Task: estimate the PBE+D3(BJ) result for Ga2AlBAs4 [Pm] (+1.5% uniaxial strain along [100]).
Answer: V/N 20 Å3/atom

In the lab, unstrained ZrGeTe4 (Cmc21) shows a volume of 29.04 Å³/atom (150 K, diffraction).
Q: What does PBE+D3(BJ) give for orthorhombic ZrGeTe4 [Cmc2_1] (-1.2% uniaxial strain parallel to [001])?
A: The V/N is 28 Å3/atom.

Task: estimate the PET-OMat-S (machine-learned potential) result for orthorhombic Fe9Pt2Ge [Cmmm] (-1% uniaxial strain parallel to [100]).
Answer: V/N 13 Å3/atom

Task: estimate the RPBE result for trigonal InGaAlP3 [P3m1].
Answer: V/N 23 Å3/atom

Task: estimate the rev-vdW-DF2 result for hexagonal ZrWSn2S4 [P-6m2] (+2.25% (0001) biaxial strain).
Answer: V/N 23 Å3/atom

Q: What does PET-OMAD-S (machine-learned potential) give for orthorhombic Ru5Rh [Pmm2] (+1.5% uniaxial strain parallel to [100])?
A: The V/N is 13 Å3/atom.

Q: What does MACE-MPA-0 (machine-learned potential) give for orthorhombic Co2PtNi [Cmmm]?
A: The V/N is 12 Å3/atom.

Task: estimate the PBE result for monoclinic CuAlMo2S8 [P2].
Answer: V/N 18 Å3/atom

Q: What does PBEsol give for Ni2GeSi [Pmc21] (-2.4% biaxial strain in the (001) plane)?
A: The V/N is 12 Å3/atom.

Q: What does PBE give for rhombohedral GeSnC2 [R3m]?
A: The V/N is 15 Å3/atom.

Task: estimate the PBEsol result for tetragonal Ni2BiBr [P-4m2].
Answer: V/N 21 Å3/atom

Experiment gives Ta2O5 (Pmmm) a volume of 12.73 Å³/atom (diffraction).
Task: estimate the MACE-MPA-0+D3(BJ) (machine-learned potential) result for Ta2O5 [Pmmn].
Answer: V/N 14 Å3/atom

Measurements on unstrained Al2O3 (C2/m) find a volume of 9.37 Å³/atom (diffraction).
Q: What does SevenNet-0+D3(BJ) (machine-learned potential) give for theta-aluminum oxide (-3% (001) biaxial strain)?
A: The V/N is 9 Å3/atom.

Task: estimate the r2SCAN result for rhombohedral FeVO3 [R3c].
Answer: V/N 10 Å3/atom

Q: What does PBE+D3(BJ) give for trigonal Ga4TeSe2S [P3m1] (+1.5% (0001) biaxial strain)?
A: The V/N is 26 Å3/atom.

Task: estimate the PET-OMat-S (machine-learned potential) result for cubic MnAu [Pm-3m].
Answer: V/N 17 Å3/atom

Q: What does PET-OMat-S (machine-learned potential) give for monoclinic ZrTi4N5 [C2/m] (-1% uniaxial strain parallel to [010])?
A: The V/N is 10 Å3/atom.

Experiment gives unstrained ZnS (10-layer polytype, P63mc) a volume of 19.76 Å³/atom (diffraction).
Q: What does PBEsol give for 10H-ZnS [P63mc] (+1.5% uniaxial strain along [11-20])?
A: The V/N is 19 Å3/atom.

As measured, AuCu (P4/mmm) has a volume of 14.39 Å³/atom (diffraction).
Task: estimate the PBEsol result for AuCu I.
Answer: V/N 14 Å3/atom

Task: estimate the PBEsol result for tetragonal Hg4S2TeSe [P-4m2].
Answer: V/N 29 Å3/atom

Task: estimate the SevenNet-l3i5 (machine-learned potential) result for hexagonal Th5Bi3 [P6_3/mcm].
Answer: V/N 31 Å3/atom

In experiments on Fe (Fm-3m), the volume is 11.89 Å³/atom (diffraction).
Q: What does MACE-MPA-0 (machine-learned potential) give for fcc Fe [Fm-3m] (remark: not the ground state)?
A: The V/N is 10 Å3/atom.

Task: estimate the PBE result for CoNi2Al3 [P21/m].
Answer: V/N 12 Å3/atom

Q: What does SevenNet-0 (machine-learned potential) give for orthorhombic CoSi (cobalt monosilicide) [Pmmn]?
A: The V/N is 12 Å3/atom.